Benchmark for cubic antiperovskite Ca3NBi

### Lattice constant a
| source | value | notes |
|---|---|---|
| r²SCAN | 4.895 Å | calculated |
| GGA-PBE | 4.916 Å | calculated |
| GGA-PBEsol | 4.849 Å | calculated |
| experiment | 4.888 Å | powder X-ray diffraction |
| experiment | 4.888 Å | cubic Pm3m anti-perovskite, 305 K |

### Volume
| source | value | notes |
|---|---|---|
| optB88-vdW | 23.71 Å³/atom | calculated |
| vdW-DF-cx | 22.94 Å³/atom | calculated |
| SevenNet-0 (machine-learned potential) | 23.81 Å³/atom | calculated |
| LDA | 21.97 Å³/atom | calculated |
| GGA-PBEsol | 22.81 Å³/atom | calculated |
| r²SCAN | 23.32 Å³/atom | calculated |
| PBE+D4 | 23.51 Å³/atom | calculated |
| AM05 | 22.89 Å³/atom | calculated |
| AFQMC on the volume (with the RPA's size correction) | 23.31 Å³/atom | calculated |
| AFQMC on the volume (with the RPA's size correction and r²SCAN's curve) | 23.31 Å³/atom | calculated |
| GGA-PBE | 23.77 Å³/atom | calculated |
| HSE | 23.35 Å³/atom | calculated |
| r²SCAN+rVV10 | 23.05 Å³/atom | calculated |
| PBEsol+D3(BJ) | 21.86 Å³/atom | calculated |
| experiment | 23.36 Å³/atom | diffraction |